* Ga2SbP in P-4m2: optB88-vdW volume 25.6 Å³/atom
* rhombohedral CdHgSTe in R3m: DFT (PBEsol) volume 29.4 Å³/atom
* monoclinic InAl5P4As2 in Cm: PET-MAD-S 1.6+D3(BJ) (machine-learned potential) volume 21.8 Å³/atom
* CoNiSi4 in C2/m: DFT (PBE) volume 13.0 Å³/atom
* cubic Mg4Li4AsP3 in P-43m: DFT (PBEsol) volume 18.1 Å³/atom
* cubic ordered K2Se0.75S0.25 in Pm-3m: PET-OMat-S+D3(BJ) (machine-learned potential) volume 35.8 Å³/atom
* orthorhombic W2MoO9 in Cmmm: DFT (PBEsol) volume 14.9 Å³/atom
* gamma-CuI: DFT (PBEsol) volume 26.1 Å³/atom; vs experimental value: volume 29.08 Å³/atom (diffraction)